Computed values

With r2SCAN, we obtain for a sheet of GeSe (-1.5% biaxial strain in its plane) a computed E_g^dir of 1.239 eV.

Calculations on In₆Ga₂Te₇S [Amm2] (at 3 GPa) with HSE06 (remark: doubtful: the step to a band edge, which was taken from another method's bands, may not hold here) yield a computed E_g of 0.0 eV.

Calculations on BaTiNi2Sb2 [R3m] (-1% uniaxial strain along [0001]) with PBEsol yield a lattice constant a of 4.271 Å, a c lattice constant of 24.90 Å, a density of 6.916 g cm⁻³, an average distance from each atom to its closest neighbor of 2.544 Å, a shortest Ni–X distance (X in the first shell) of 2.245 Å and a distance from Ni to its farthest first-shell neighbor of 2.608 Å.

Calculations on BaZrIr₆Si₄ [P6/mmm] (on the lattice of CaZrIr6Si4) with PBE yield an average DOS within approximately ±0.4 eV of the Fermi level of 0.363 states/eV per atom.

Calculations on a two-dimensional crystal of SnBiSbS₄ with PBE (remark: doubtful) yield an ionization potential of 6.0 eV.

With PET-MAD-S 1.6 (machine-learned potential), we obtain for In₂AlNAs₂ [Imm2] (+2.4% shear strain between [001] and [010]) an E_strained − E_unstrained of 1.784 meV per atom and a σ_shear of 1.075 GPa.

Calculations on LiHg₃ [P6₃/mmc] (+3.6% biaxial strain in the (0001) plane) with PBEsol yield a lattice constant a of 6.467 Å, a c lattice constant of 4.594 Å, a density of 12.15 g cm⁻³, an average distance from each atom to its closest neighbor of 2.925 Å, a shortest Li–X distance (X in the first shell) of 2.925 Å and a distance from Li to its farthest first-shell neighbor of 3.234 Å. When unstrained LiHg3 (Ni3Sn type, hexagonal, P63/mmc) is measured, a = 6.253, c = 4.804 Å.

With PBE, we obtain for Ta₃Nb₃AsP₅ [Cm] (remark: doubtful: it includes the strain energy of another functional's geometry) an enthalpy of formation of -0.9 eV per atom.

Calculations on monoclinic AgSbS₂ [C2/c] (-1.5% uniaxial strain along [001]) with MACE-MPA-0 (machine-learned potential) yield an average volume per atom of 25 Å³ per atom. Experimentally, unstrained AgSbS2 (C2/c) has a volume of 23.17 Å³/atom (diffraction).

With PBEsol, we obtain for In₂GaB₃N₆ [Cm] an electron effective mass m* of 0.33 mₑ.

Calculations on GeTe [F4̄3m] with HSE06 (remark: doubtful: it includes the strain energy of another functional's geometry) yield a relative energy (rocksalt phase = 0) of 250.8 meV per atom.

Calculations on HgZn₂SeTe₂ [P3m1] (-2.4% biaxial strain in the (0001) plane) with PET-OMat-S (machine-learned potential) yield an E_strained − E_unstrained of 8.033 meV per atom and an average in-plane normal stress (+ tensile, − compressive) of -1.859 GPa.

Calculations on BaSr₂O₃ [P3̄m1] (P3m1 order with 33% unlike pairs) with SevenNet-l3i5 (machine-learned potential) yield an E − E(P3̄m1 order, 33% unlike pairs) of 0.001 meV per atom.

Calculations on NiSi₂ [Fm3̄m] with TPSS yield an average volume per atom of 13 Å³ per atom. Experiment gives it a volume of 13.17 Å³/atom (diffraction).

With PBEsol, we obtain for Sn₂SSe [P4/mmm] a K_0 of 59 GPa.

Calculations on HfTiSi₂ [Cmmm] with PBE (remark: doubtful) yield an avg. Fermi velocity v_F of 3.811 10⁵ m/s.